Computed values

Compound & Space group & Functional & Remark & Result & experiment \\
\hline
La₃Ag₂Al₄ & C2/m, monoclinic & SevenNet-l3i5 (machine-learned potential) & - & G_H 17.68 GPa; VRH Young's modulus 47.65 GPa; polycrystalline Poisson's ratio ν (Hill average) 0.348; v_L (polycrystal) 3.721 km/s; v_t (polycrystal) 1.797 km/s; Debye characteristic temperature from elastic data 205.8 K & - \\
antifluorite Mg2Ge & Fm-3m & PET-OMat-S (machine-learned potential) & - & G_H 37.05 GPa; VRH Young's modulus 89.47 GPa; elastic stiffness c11 103.9 GPa; elastic stiffness c12 24.51 GPa; elastic stiffness c44 35.39 GPa; polycrystalline Poisson's ratio ν (Hill average) 0.207 & shear modulus = 46.8 GPa (Voigt average from measured stiffnesses), C11 = 118 GPa (single crystal, 298 K, adiabatic), C12 = 23 GPa (single crystal, 298 K, adiabatic), C44 = 46.5 GPa (sound velocities) \\
Ba₂UCoO₆ & Fm3̄m, cubic & DFT (PBEsol) & - & G_H 52.29 GPa; VRH Young's modulus 138.4 GPa; elastic stiffness c11 196.1 GPa; elastic stiffness c12 97.65 GPa; elastic stiffness c44 54.46 GPa; largest atomic spin magnetic moment 2.406 Bohr magnetons & - \\
YRhZn₃Cd & R3m, rhombohedral & PET-OMat-S (machine-learned potential) & - & G_H 46.38 GPa; VRH Young's modulus 117.1 GPa; frequency of the highest optical mode at Γ in the computed cell 277.9 cm^-1; energy of mixing ΔE_mix (reference states: YRhZn₄ and YRhCd₄, both in space group F4̄3m) 30.56 meV per atom; polycrystalline Poisson's ratio ν (Hill average) 0.263; v_L (polycrystal) 4.245 km/s & - \\
VCu₄Ru₄ & I4/mmm, tetragonal & MACE-MPA-0 (machine-learned potential) & - & G_H 65.26 GPa; VRH Young's modulus 176.7 GPa; elastic stiffness c11 303.4 GPa; elastic stiffness c12 131.1 GPa; elastic stiffness c13 169.8 GPa; elastic stiffness c33 259.9 GPa & - \\
Fe₃Co₂PtNi₆ & Pm, monoclinic & MACE-MPA-0 (machine-learned potential) & - & G_H 85.82 GPa; VRH Young's modulus 224.1 GPa; frequency of the highest optical mode at Γ in the computed cell 248.5 cm^-1; energy of mixing ΔE_mix (reference states: FePtNi₂ and FeCoNi₂, both in space group Pm) 1.935 meV per atom; polycrystalline Poisson's ratio ν (Hill average) 0.305; v_L (polycrystal) 5.570 km/s & - \\
Y₄Se₃STe₂ & C2, monoclinic & HSE06 hybrid DFT & - & G_H 23.05 GPa; VRH Young's modulus 58.84 GPa; energy of mixing ΔE_mix (reference states: Y₂Se₂Te and Y₂S₂Te, both in space group Immm) 4.196 meV per atom; polycrystalline Poisson's ratio ν (Hill average) 0.276; v_L (polycrystal) 4.018 km/s; v_t (polycrystal) 2.235 km/s & - \\
Mg₂Zn₄GeO₈ & I4/mmm, tetragonal & MACE-MPA-0 (machine-learned potential) & - & G_H 64.79 GPa; VRH Young's modulus 168.7 GPa; frequency of the highest optical mode at Γ in the computed cell 551.4 cm^-1; energy of mixing ΔE_mix (reference states: Mg₆GeO₈ and Zn₆GeO₈, both in space group Fm3̄m) -6.519 meV per atom; polycrystalline Poisson's ratio ν (Hill average) 0.302; v_L (polycrystal) 6.548 km/s & - \\
ZrIr₂Ni & P4/mmm, tetragonal & PET-OMat-S (machine-learned potential) & - & G_H 121.2 GPa; VRH Young's modulus 310.9 GPa; elastic stiffness c11 359.0 GPa; elastic stiffness c12 170.6 GPa; elastic stiffness c13 184.0 GPa; elastic stiffness c33 343.9 GPa & - \\
ScHfRhCo & F4̄3m, cubic & MACE-MPA-0 (machine-learned potential) & - & G_H 50.11 GPa; VRH Young's modulus 135.0 GPa; elastic stiffness c11 214.0 GPa; elastic stiffness c12 113.6 GPa; elastic stiffness c44 50.05 GPa; polycrystalline Poisson's ratio ν (Hill average) 0.347 & - \\
In₈PAs₃Sb₄ & Pmm2, orthorhombic & optPBE-vdW & - & G_H 20.36 GPa; VRH Young's modulus 52.48 GPa; polycrystalline Poisson's ratio ν (Hill average) 0.289; Vickers hardness H_V from an empirical formula 3.074 GPa & - \\
HfTa₂Ge₂ & P4/mbm, tetragonal & MACE-MPA-0 (machine-learned potential) & - & G_H 83.46 GPa; VRH Young's modulus 217.0 GPa; elastic stiffness c11 275.8 GPa; elastic stiffness c12 113.6 GPa; elastic stiffness c13 144.6 GPa; elastic stiffness c33 273.8 GPa & - \\
Ta12IrRh3 & Fm-3 & PET-OMat-S (machine-learned potential) & - & G_H 92.07 GPa; VRH Young's modulus 241.4 GPa; frequency of the highest optical mode at Γ in the computed cell 248.5 cm^-1; energy of mixing ΔE_mix (reference states: Ta₃Ir and Ta₃Rh, both in space group Pm3̄n) -0.199 meV per atom; polycrystalline Poisson's ratio ν (Hill average) 0.311; v_L (polycrystal) 4.567 km/s & - \\
Pd4BiP & Cm & PET-MAD-S 1.6 (machine-learned potential) & - & G_H 18.03 GPa; VRH Young's modulus 51.41 GPa; frequency of the highest optical mode at Γ in the computed cell 327.4 cm^-1; polycrystalline Poisson's ratio ν (Hill average) 0.426; v_L (polycrystal) 3.616 km/s; v_t (polycrystal) 1.299 km/s & - \\
Ba₂CaRuO₆ & Fm3̄m, cubic & MACE-MPA-0 (machine-learned potential) & not the ground state & G_H 53.40 GPa; VRH Young's modulus 137.6 GPa; elastic stiffness c11 201.6 GPa; elastic stiffness c12 61.99 GPa; elastic stiffness c44 44.60 GPa; polycrystalline Poisson's ratio ν (Hill average) 0.289 & - \\
V₂ZnN & P6₃/mmc, hexagonal & PET-MAD-S 1.6 (machine-learned potential) & - & G_H 85.92 GPa; VRH Young's modulus 216.1 GPa; elastic stiffness c11 248.4 GPa; elastic stiffness c12 77.05 GPa; elastic stiffness c13 112.0 GPa; elastic stiffness c33 238.8 GPa & - \\
Ti₃Ta₂NbGe₄ & Amm2, orthorhombic & PET-OMat-S (machine-learned potential) & - & G_H 90.72 GPa; VRH Young's modulus 228.9 GPa; frequency of the highest optical mode at Γ in the computed cell 309.1 cm^-1; energy of mixing ΔE_mix (reference states: Ti₃Ta₃Ge₄ and Ti₃Nb₃Ge₄, both in space group Amm2) -9.482 meV per atom; polycrystalline Poisson's ratio ν (Hill average) 0.261; v_L (polycrystal) 5.590 km/s & - \\
K₃RbCdP₂ & R3m, rhombohedral & PET-OMat-S (machine-learned potential) & - & G_H 7.09 GPa; VRH Young's modulus 18.42 GPa; frequency of the highest optical mode at Γ in the computed cell 325.8 cm^-1; energy of mixing ΔE_mix (reference states: Rb₄CdP₂ and K₄CdP₂, both in space group R3̄m) 3.716 meV per atom; polycrystalline Poisson's ratio ν (Hill average) 0.300; v_L (polycrystal) 3.249 km/s & - \\
Ca₃Cu₂O₅ & Immm, orthorhombic & SevenNet-0 (machine-learned potential) & - & G_H 57.32 GPa; VRH Young's modulus 146.0 GPa; polycrystalline Poisson's ratio ν (Hill average) 0.274; v_L (polycrystal) 6.496 km/s; v_t (polycrystal) 3.625 km/s; Debye characteristic temperature from elastic data 518.3 K & - \\
CaBiS₂Cl & C2/m, monoclinic & MACE-MPA-0 (machine-learned potential) & - & G_H 12.88 GPa; VRH Young's modulus 32.88 GPa; polycrystalline Poisson's ratio ν (Hill average) 0.276; v_L (polycrystal) 3.146 km/s; v_t (polycrystal) 1.750 km/s; Debye characteristic temperature from elastic data 192.2 K & - \\
SnSi₂Ge₃ & C222₁, orthorhombic & GFN1-xTB (tight binding) & - & G_H 33.56 GPa; VRH Young's modulus 87.58 GPa; polycrystalline Poisson's ratio ν (Hill average) 0.305; Vickers hardness H_V from an empirical formula 5.068 GPa; v_L (polycrystal) 5.181 km/s; v_t (polycrystal) 2.745 km/s & - \\
Mg₃ZnAl & C2/m, monoclinic & PET-OMat-S (machine-learned potential) & - & G_H 10.45 GPa; VRH Young's modulus 29.06 GPa; polycrystalline Poisson's ratio ν (Hill average) 0.390; v_L (polycrystal) 4.632 km/s; v_t (polycrystal) 1.967 km/s; Debye characteristic temperature from elastic data 242.6 K & - \\
Cu₄ZrS₄ & I4̄2m, tetragonal & MACE-MPA-0 (machine-learned potential) & - & G_H 35.65 GPa; VRH Young's modulus 91.24 GPa; elastic stiffness c11 119.5 GPa; elastic stiffness c12 42.36 GPa; elastic stiffness c13 48.21 GPa; elastic stiffness c33 104.7 GPa & - \\
Ag₂SiO₃ & Pmmn, orthorhombic & r2SCAN meta-GGA & - & G_H 28.59 GPa; VRH Young's modulus 79.12 GPa; polycrystalline Poisson's ratio ν (Hill average) 0.384; v_L (polycrystal) 4.905 km/s; v_t (polycrystal) 2.130 km/s; Debye characteristic temperature from elastic data 306.1 K & - \\
ZrPtPdIn & F4̄3m, cubic & PET-OMAD-S (machine-learned potential) & - & G_H 32.48 GPa; VRH Young's modulus 91.15 GPa; elastic stiffness c11 170.7 GPa; elastic stiffness c12 149.7 GPa; elastic stiffness c44 65.97 GPa; polycrystalline Poisson's ratio ν (Hill average) 0.403 & - \\
TaNb₂Si₆ & C222, orthorhombic & PET-OMAD-S (machine-learned potential) & - & G_H 121.3 GPa; VRH Young's modulus 293.0 GPa; frequency of the highest optical mode at Γ in the computed cell 384.0 cm^-1; polycrystalline Poisson's ratio ν (Hill average) 0.208; v_L (polycrystal) 6.917 km/s; v_t (polycrystal) 4.201 km/s & - \\
Mn₄FeNi₅ & P4/mmm, tetragonal & PET-OMat-S (machine-learned potential) & - & G_H 48.09 GPa; VRH Young's modulus 130.3 GPa; elastic stiffness c11 201.6 GPa; elastic stiffness c12 93.03 GPa; elastic stiffness c13 156.0 GPa; elastic stiffness c33 189.5 GPa & - \\
LaPt₃Sb & I4mm, tetragonal & PET-OMat-S (machine-learned potential) & - & G_H 34.48 GPa; VRH Young's modulus 94.51 GPa; elastic stiffness c11 157.1 GPa; elastic stiffness c12 93.68 GPa; elastic stiffness c13 105.8 GPa; elastic stiffness c33 176.5 GPa & - \\
ordered In₀.₂Ga₀.₈Sb & Imm2, orthorhombic & SevenNet-l3i5 (machine-learned potential) & - & G_H 16.33 GPa; VRH Young's modulus 40.70 GPa; polycrystalline Poisson's ratio ν (Hill average) 0.246; Vickers hardness H_V from an empirical formula 2.466 GPa; v_L (polycrystal) 3.002 km/s; v_t (polycrystal) 1.742 km/s & - \\
FePd4Co3Pt & Cm & MACE-MPA-0 (machine-learned potential) & - & G_H 78.74 GPa; VRH Young's modulus 206.5 GPa; frequency of the highest optical mode at Γ in the computed cell 212.2 cm^-1; energy of mixing ΔE_mix (reference states: FePd₄Pt₄ and FePd₄Co₄, both in space group C2/m) -5.882 meV per atom; polycrystalline Poisson's ratio ν (Hill average) 0.311; v_L (polycrystal) 5.032 km/s & - \\
Cs₂AsF₅ & I4mm, tetragonal & SevenNet-0+D3(BJ) (machine-learned potential) & - & G_H 5.75 GPa; VRH Young's modulus 15.25 GPa; elastic stiffness c11 23.55 GPa; elastic stiffness c12 8.68 GPa; elastic stiffness c13 10.72 GPa; elastic stiffness c33 24.59 GPa & - \\
BaSr₃Cu₂Si₄O₁₄ & Cm, monoclinic & DFT (PBEsol) & - & G_H 39.82 GPa; VRH Young's modulus 104.4 GPa; frequency of the highest optical mode at Γ in the computed cell 987.7 cm^-1; largest atomic spin magnetic moment 0.619 Bohr magnetons; energy of mixing ΔE_mix (reference states: Ba₂CuSi₂O₇ and Sr₂CuSi₂O₇, both in space group P4̄21m) -0.540 meV per atom; polycrystalline Poisson's ratio ν (Hill average) 0.311 & - \\